Computed values

Q: What does vdW-DF2 give for ZnS2 (space group Pa-3)?
A: The volume is 19.8 Å³ per atom.

Task: estimate the r2SCAN+U, at 300 K with vibrations result for cubic perovskite KNiF3.
Answer: volume 13.2 Å³ per atom

Task: estimate the rev-vdW-DF2 result for Fe2(SeO3)3 (space group P63/m).
Answer: volume 14.2 Å³ per atom
Experimentally, it has a volume of 14.04 Å³/atom (293 K, diffraction).

Q: What does vdW-DF3-opt2 give for L21 Pd2ZrIn?
A: The volume is 17.8 Å³ per atom.

Q: What does r2SCAN+rVV10 give for Rb2CuCl4 (space group Cmce)?
A: The volume is 27.5 Å³ per atom.
Experimentally, Rb2CuCl4 (Cmce) has a volume of 28.70 Å³/atom (diffraction).

Q: What does optB88-vdW give for CsCl-type ZrRu?
A: The volume is 17.4 Å³ per atom.
When it is measured, the volume is 17.16 Å³/atom (diffraction).

Q: What does revTPSS give for TaCl5 (space group C2/m) (remark: it relaxed far from the starting structure)?
A: The volume is 43.1 Å³ per atom.
Experiment gives TaCl5 (C2/m) a volume of 26.38 Å³/atom (193 K, diffraction).

Task: estimate the revPBE result for BiCu3S3 (space group P212121).
Answer: volume 20.9 Å³ per atom
As measured, it has a volume of 19.26 Å³/atom (diffraction).

Q: What does r2SCAN give for AlCl3 (space group C2/m)?
A: The volume is 23.4 Å³ per atom.
Measurements on it find a volume of 22.09 Å³/atom (diffraction).

Task: estimate the MS2 result for CoCr2O4 spinel.
Answer: volume 10.3 Å³ per atom
As measured, CoCr2O4 (Fd-3m) has a volume of 10.34 Å³/atom (diffraction).

Q: What does PBE+D3 give for alpha-As?
A: The volume is 20.9 Å³ per atom.
In the lab, As (R-3m) shows a volume of 21.52 Å³/atom (299 K, diffraction).

Q: What does revPBE give for antifluorite Li2S?
A: The volume is 16.1 Å³ per atom.
Measurements on it find a volume of 15.62 Å³/atom (diffraction).